Crystal	Symmetry	System	measured	Theory	Result
Gd4GaSbS9	Aea2, No. 41	on the r2SCAN structure	band gap = 2.41 eV (orthorhombic)	PBE0	calculated band gap 3.80 eV
ferroselite (iron diselenide)	-	-	volume = 16.58 Å³/atom (diffraction)	OFR2	volume 16.2 Å³ per atom
chalcopyrite CuAlSe2	I-42d	-	a = 5.602 Å (chalcopyrite)	optB86b-vdW	lattice constant a 5.616 Å; lattice constant c 11.090 Å
B2 TiCo	Pm-3m, No. 221	-	bulk modulus = 154 GPa	PBE0	bulk modulus 150 GPa
zinc-blende mercury selenide	F-43m, No. 216	-	zone-centre TO phonon = 130 cm⁻¹	PBE	TO phonon at Γ 110 cm⁻¹
spinel CdCr2Se4	Fd-3m	-	a = 10.731 Å (diffraction)	rVV10	lattice constant a 10.926 Å
EuRu4Sb12	Im-3, No. 204	-	-	revPBE+D3	spin moment of Eu 6.79 μB
K3Cu3Th2S7	Cmcm, No. 63	-	optical gap = 2.49 eV (at an unstated temperature, by optical spectroscopy)	revTPSS	calculated band gap 1.36 eV
HfRh3	Pm-3m, No. 221	-	Debye temperature = 400 K (calorimetric, annealed 3 h at 1700 C)	vdW-DF2	longitudinal speed of sound 4.96 km/s; transverse speed of sound 2.72 km/s; Debye temperature 352 K
HfAu	P4/nmm, No. 129	-	-	revTPSS	volume 18.8 Å³ per atom
wurtzite-derived Zn2PN3	-	-	-	r2SCAN+D3	volume 10.3 Å³ per atom
YAB (YAl3(BO3)4)	R32	-	C33 = 270.9 GPa (295 K, ultrasonic pulse-echo), C44 = 74.9 GPa (295 K, ultrasonic pulse-echo)	r2SCAN0	elastic constant C33 289 GPa; elastic constant C44 80.2 GPa; elastic constant C66 106 GPa